First-principles data

compound, space group, system, theory, remark, result, experiment
NbCu2Au15In2, C2/m, (101) surface, DFT (r2SCAN), -, surface energy 0.98 J/m2, -
CuZn₂AlS₄, Pmn2₁, -, hybrid DFT (HSE06), -, computed least direct gap 3.16 eV; density 3.75 g/cm³; energy above competing phases 4 meV/atom, -
InAlN₂, Pna2₁, -, hybrid DFT (HSE06), -, computed least direct gap 2.82 eV; computed band gap with spin-orbit coupling 2.81 eV; density 5.58 g/cm³; energy above competing phases 53 meV/atom, "Al0.5In0.5N (alloy, wurtzite, P63mc): optical gap 2.56 eV (film, sputtered on sapphire, degenerate n-type 10^20-10^21 cm-3, Burstein-Moss shifted)"
Ti2SiSe2, P-3m1, -, DFT (r2SCAN), -, formation energy -0.95 eV/atom, -
(11-21)-oriented CaLa₂Cu₆ surface, P6/mmm, -, DFT (r2SCAN), -, work function 3.18 eV, -
CsSi, I-42m, (101) surface, band alignment in G0W0 (on r²SCAN's bands), -, ionisation energy by G0W0 2.77 eV; electron affinity by G0W0 at the most stable face 0.52 eV, -
InGa₂AsTe₂Se, Pmm2, -, r²SCAN+rVV10, -, magnetic moment 0.00 μB/atom, -
(111)-oriented BeAl₂C₂ surface, P-4m2, -, DFT (r2SCAN), -, surface energy 2.00 J/m2, -
(210)-oriented BeSnAs₂ surface, Pna2₁, -, DFT (r2SCAN), may be polar, surface energy 0.78 J/m2, -
Cd4PoSe3, I-42m, (102) surface, DFT (r2SCAN), -, ionization potential 5.65 eV, -
Mg₂InN, P6₃/mmc, "neutral missing N atom (v_N), under nitrogen-rich conditions", DFT (r2SCAN), -, formation energy 2.33 eV, -
CaNiO₂, R-3m, -, r²SCAN+U, -, volume 11.1 Å³/atom, -
Bi(SeO3)Cl, Pnma, -, r²SCAN+rVV10, -, formation energy -1.14 eV/atom, -
LiNiSn, Pnma, -, DFT (r2SCAN), -, density 6.05 g/cm³; cohesive energy 3.45 eV/atom; states at Fermi level 0.395 per eV per atom, -
RuIrZn6, P-3m1, -, DFT (r2SCAN), -, magnetic moment 0.00 μB/atom, -
aluminium tantalate, I4₁md, -, DFT (r2SCAN), -, density 7.30 g/cm³; energy above competing phases 42 meV/atom; cohesive energy 6.99 eV/atom, "AlTaO4 (alumotantite, Pbcn): density 7.47 g/cm³"
RbSrCl₃, R-3, -, an estimate of Ce³⁺'s light (r²SCAN+U ΔSCF and a learned potential's force constants), -, estimated Stokes shift of Ce³⁺ 0.20 eV; estimated width of each of Ce³⁺'s two emission bands at 300 K 173 meV, -
Li₃InN₂, Ibam, -, DFT (r2SCAN), -, density 4.00 g/cm³; cohesive energy 3.10 eV/atom, -
(101)-oriented Nd₄Cu₃Sb₈ surface, P-42m, -, DFT (r2SCAN), -, surface energy 0.83 J/m2, -
Mg₂Ni₂Ta₂O₉, P-3c1, -, hybrid DFT (HSE06), -, computed band gap 5.04 eV, -
YAl₃C₃, R-3m, -, DFT (r2SCAN), -, computed band gap 0.00 eV, -
GdAl₂₃GeSi₅O₄₈, P1, -, DFT (r2SCAN), -, formation energy -3.15 eV/atom, -
NaCu₆Rh₉O₁₈, P31m, species: O2, DFT (r2SCAN), -, mean energy to give off all its O2 3.40 eV per molecule; mass that it can give off as O2 17.8 %, -
gallium(II) sulfide, P-3c1, -, rev-vdW-DF2, -, density 3.72 g/cm³; energy above competing phases 13 meV/atom, "GaS (hexagonal (lamellar), P63/mmc): density 3.86 g/cm³"
Ba₁₂BiV₇O₃₂, Cm, -, DFT (r2SCAN), -, volume 16.2 Å³/atom, -
(101)-oriented Li₂BaSiS₄ surface, I-42m, -, DFT (r2SCAN), -, surface energy 0.59 J/m2, -
alpha-aluminium oxide, R-3c, -, DFT (r2SCAN), -, magnetic moment 0.00 μB/atom, -
(001)-oriented HgAl₄ surface, P2₁/m, -, DFT (r2SCAN), -, surface energy 0.31 J/m2, -
MgHg₂CdGe₂Si₂P₈, P-4, -, G0W0 with spin-orbit coupling, -, computed band gap 2.01 eV, -
Hg₃Cd₂Be₅Te₁₀, C2, -, DD-r²SCANH with spin-orbit coupling, -, computed band gap 2.03 eV, -
molybdic oxide, R3c, -, r²SCAN+U, -, volume 13.4 Å³/atom, MoO3 (Pnma): volume 12.69 Å³/atom (diffraction)
Cs₃Li₂GeAs₃, C2/m, -, rev-vdW-DF2, -, formation energy -0.56 eV/atom, -